DFT results

* As1 Ga1 In1 N1 (space group R3m), external pressure of 2 GPa: rVV10 ΔV/V_0 -3.608 %
* Br3 Cl3 Os1 Rb2 (space group Fmm2): PBEsol density of states within about 0.2 eV of the Fermi energy 0.570 states/eV per atom, spin polarization near E_F -98.84 %, largest on-site spin moment 1.301 Bohr magnetons
* As (space group Pm-3m): LDA (VWN) (remark: doubtful) density of states within about 0.2 eV of the Fermi energy 0.406 states/eV per atom
* ordered MgSe₀.₂₅Te₀.₇₅ (space group Pmm2): PBEsol B_0 39 GPa
* As1 Ga6 P5 (space group P3m1): HSE06@PBE calculated smallest valence-to-conduction band gap at the same k-point 2.117 eV
* Li1 Sb1 Se2 (space group Cm): PBE maximum phonon frequency at Γ (simulation cell) 225.0 cm-1
* Hg3 Mg4 O7 (space group R3̄m): r²SCAN volume 11.4 Å³/atom
* Pt1 Se4 Ti1 (space group P3̄m1): GFN1-xTB (tight binding) volume 18.9 Å³/atom
* Ba1 O6 Pb1 Zr2 (space group P4/mmm), under uniaxial strain of +0.8% in the [001] direction: PBEsol volume 14.5 Å³/atom
* ZrVSi2 (space group Pmmm), on the lattice of ZrHfSi2: PBE density of states within about 0.2 eV of the Fermi energy 0.812 states/eV per atom, spin polarization near E_F 14.58 %, largest on-site spin moment 0.445 Bohr magnetons
* Ag1 Cu2 In1 (space group P3̄m1): PBEsol mean magnitude of the group velocity on the Fermi surface 9.562 10⁵ m/s, Hill-averaged shear modulus G_H 26.36 GPa, VRH-averaged elastic modulus E 73.04 GPa, stiffness matrix element C11 124.1 GPa, stiffness matrix element C12 91.23 GPa, stiffness matrix element C13 89.13 GPa
* Ni1 Ru1 Si2 (space group P4/mmm): PBE calculated band gap 0.00 eV
* Al2 Ga1 N3 (space group P6₃mc): HSE06@PBE calculated band gap 4.57 eV [expt.: Al2 Ga1 N3 (alloy, P63mc): band gap 4.87 eV (film, optical transmittance and reflectance)]
* Pd (space group Fd3̄m): PBEsol crystal density 11.50 g/cm³, average nearest-neighbor distance 2.681 angstrom, a 7.171 angstrom, average distance from the Pd site to the atoms in its nearest-neighbour shell 2.804 angstrom [expt.: Pd (Fm-3m): density 12.02 g/cm³ (wrought metal)]
* ordered Sn₀.₂₅Si₀.₇₅O₂ (space group C2), -3.6% biaxial (001) strain at constant perpendicular cell length: PBEsol m_h* (harmonic average over directions) 3.323 m_e, total energy per atom referenced to zero strain 5.311 meV atom⁻¹, direction-averaged in-plane stress σ_ip (positive for tension) -1.202 GPa
* In4SbP3 (space group P-43m): PBE+D3(BJ) B_0 57 GPa
* B3 In5 N8 (space group Cmm2): PET-MAD-S 1.6 (machine-learned potential) volume 11.3 Å³/atom
* Mg2Cu4S3Te3 (space group P3m1): PET-OMat-S (machine-learned potential) lowest zone-center optical phonon frequency (negative if imaginary) 19.14 cm-1
* hexagonal La₂O₃, -0.8% isotropic strain within the (0001) plane: TPSS (remark: doubtful) m_h* (harmonic average over directions) 1.684 m_e
* Ca2 Nb1 O6 Sc1 (space group P4/mmm): r2SCAN+rVV10 (remark: doubtful) m_e* 0.44 m_e
* Al3 As4 In4 P3 (space group R3m), -1% isotropic strain within the (0001) plane: PBEsol out-of-plane strain ε_⊥ for the (0001) orientation 0.585 %
* Hf1 Pd1 Te4 (space group P2/m): HSE06 calculated band gap 0.00 eV
* ordered W₀.₅Mo₀.₅Te₂ (space group P2₁/m), strained +3% in shear between [010] and [001]: PBE density of states within about 0.4 eV of the Fermi energy 0.329 states/eV per atom
* Al3 As1 P2 (space group P3m1): PBE m_h* (harmonic average over directions) 0.309 m_e, Hill-averaged shear modulus G_H 44.57 GPa, VRH-averaged elastic modulus E 112.1 GPa, stiffness matrix element C11 144.9 GPa, stiffness matrix element C12 47.89 GPa
* InScMn2O6 (space group P-3m1), spins ferromagnetic: r²SCAN density of states within about 0.2 eV of the Fermi energy 0.100 states/eV per atom, spin polarization near E_F 99.69 %, largest on-site spin moment 3.724 Bohr magnetons
* Ni1 O1, ultrathin sheet, -1.5% in-plane biaxial strain: PBEsol density of states within about 0.2 eV of the Fermi energy 0.730 states/eV per atom, spin polarization near E_F -30.49 %, largest on-site spin moment 0.799 Bohr magnetons, average in-plane stress (tensile positive) -3.727 N/m
* Pt1 Te4 V1 (space group P2/m): PBE+D3(BJ) density of states within about 0.2 eV of the Fermi energy 0.581 states/eV per atom, spin polarization near E_F 45.22 %, largest on-site spin moment 1.611 Bohr magnetons
* ordered GaAs₀.₈₇₅P₀.₁₂₅ (space group P3m1): HSE06@PBE calculated smallest valence-to-conduction band gap at the same k-point 1.341 eV
* Ta2WMo2 (space group Fmmm), -1.6% uniaxial strain along [001]: EAM (force field) total energy per atom referenced to zero strain 3.676 meV atom⁻¹, axial stress under uniaxial loading (tensile positive) -4.433 GPa
* N1 Nb1 Ta1 (space group P3m1): PBE volume 13.7 Å³/atom
* SnGeO4 (space group Cmmm), +3% uniaxial strain along [001], other dimensions held: PET-MAD-S 1.6 (machine-learned potential) total energy per atom referenced to zero strain 12.99 meV atom⁻¹, axial stress under uniaxial loading (tensile positive) 12.48 GPa
* Ba1 O6 Sr1 Zr2 (space group Fm3̄m): PBEsol m_e* 0.48 m_e